Compound	Symmetry	Case	Theory	Remark	Result	experimental value
ScGaAlN3	Imm2	-1% biaxial strain in the (001) plane	HSE06	-	theoretical min. direct gap 3.168 eV	-
Sr2Al2Si2PN5	P1	-	r2SCAN+SOC	-	theoretical min. direct gap 3.202 eV	-
Al2Se3	R-3c	-	PET-OMat-S (machine-learned potential)	-	V/N 21.1 Å³ per atom	Al2Se3 (Cc): volume = 24.63 Å³/atom (diffraction)
K2AgSb	Cmcm	-2.25% uniaxial strain along [100], other dimensions held	PBEsol	-	strain energy 2.172 meV atom⁻¹; uniaxial stress σ (positive in tension) -0.961 GPa	-
MgLu2HfO6	R3	-	MACE-MPA-0 (machine-learned potential)	-	softest optical mode frequency at q = 0 (negative if unstable) 112.2 1/cm	-
In5GaP4As2	P3m1	on the lattice of In5GaP4Sb2	HSE06	-	theoretical band gap E_g 0.34 eV	-
CsAgI2	P4/nmm	on the lattice of CsAgBr2	PBEsol	-	softest optical mode frequency at q = 0 (negative if unstable) 23.09 1/cm; one-third of the trace of the high-frequency dielectric tensor 4.912; direction-averaged n(0) 2.216; n_e − n_o -0.035	-
RbBaSb	P63/mmc	-	AM05	-	V/N 39.6 Å³ per atom	-
BaZn2N2	P-3m1	-	BEEF-vdW	-	softest optical mode frequency at q = 0 (negative if unstable) 91.32 1/cm	-
Ta4Zr2C3	P3m1	-	PET-OMAD-S (machine-learned potential)	without LO-TO splitting	maximum zone-center phonon frequency (no LO-TO splitting) 646 1/cm	-
LiSe	P-1	-	HSE06	-	theoretical min. direct gap 1.947 eV	-
KCaI2Br	P1	-	r2SCAN+rVV10	-	V/N 40.9 Å³ per atom	-
SnSi2	I-4m2	at 2 GPa	mBJ	-	theoretical min. direct gap 0.825 eV	-
Rh3Sn	Pm-3m	-	rev-vdW-DF2	doubtful: it includes the strain energy of another functional's geometry	relative energy vs. the P63/mmc polymorph 32.84 meV atom⁻¹	-
InGa4As2N2Sb	Cm	-	r2SCAN	-	E_form -0.21 eV per atom	-
TiNb5Fe4Pd2	I4/mmm	-	GAM	-	V/N 14.8 Å³ per atom	-
InGaAl2O6	R3m	-	r2SCAN	-	total (electronic + ionic) dielectric constant 13.3	-
Na4GaI5	I4/m	-	MACE-MPA-0 (machine-learned potential)	-	bulk modulus 16 GPa	-
Sr2SnPbO6	Cm	-	HSE06	-	average bond length from Sn to its 6 closest atoms 2.094 Å; average bond length from Pb to its 6 closest atoms 2.203 Å	-
LiAlI4	I-4	-1.5% biaxial strain in the (100) plane	PBEsol	-	softest optical mode frequency at q = 0 (negative if unstable) 27.91 1/cm	-
Y5AsSb4	I4/mmm	-	MACE-MPA-0 (machine-learned potential)	-	softest optical mode frequency at q = 0 (negative if unstable) 39.31 1/cm	-
Sn5Si7	P3m1	-	r2SCAN	-	cell parameter a 4.170 Å; c lattice constant 20.66 Å; mass per unit volume 4.217 g/cm³; avg. NN distance r_NN 2.519 Å	-
CrPb3SeTe3	R3m	-	SevenNet-l3i5 (machine-learned potential)	-	V/N 30.8 Å³ per atom	-
SrCa2O3	P-3m1	at 3 GPa	r2SCAN	-	softest optical mode frequency at q = 0 (negative if unstable) 126.1 1/cm; one-third of the trace of the high-frequency dielectric tensor 3.551; direction-averaged n(0) 1.885; n_e − n_o 0.001	-
CuO	Pca21	on the lattice of SnO	r2SCAN	-	net magnetic moment μ 0.45 μB per atom	-
SnGeSi2O8	Cmm2	-	r2SCAN	-	theoretical min. direct gap 3.363 eV	-
In4PAs2Sb	Pmm2	-	r2SCAN	-	V/N 29.3 Å³ per atom	-
VCoGe	F-43m	-	PET-OMAD-S (machine-learned potential)	-	polycrystalline longitudinal elastic wave velocity v_l 6.199 km s⁻¹; polycrystalline transverse sound velocity 3.335 km s⁻¹; θ_D from elastic constants 465.9 K	-
pyrite-type PtSb2	Pa-3	-0.75% biaxial strain in the (001) plane	r2SCAN	-	mass per unit volume 10.71 g/cm³; avg. NN distance r_NN 2.683 Å; shortest Sb–X distance (X in the first shell) 2.683 Å; maximum first-shell bond length around antimony 2.798 Å; perpendicular strain ε_⊥ along the (001) normal 0.342 %	unstrained PtSb2 (geversite, Pa-3): density = 10.91 g/cm³ (from X-ray cell)
Y2NiPtC	P4/mmm	-	PBEsol	-	E_form -0.68 eV per atom	-
TiRuRhAl	Imm2	-	PET-OMat-S (machine-learned potential)	-	V/N 14.1 Å³ per atom	-
Ru4As6BiP	Cm	-	r2SCAN	doubtful	m_h* (harmonic average over directions) 0.289 m_0	-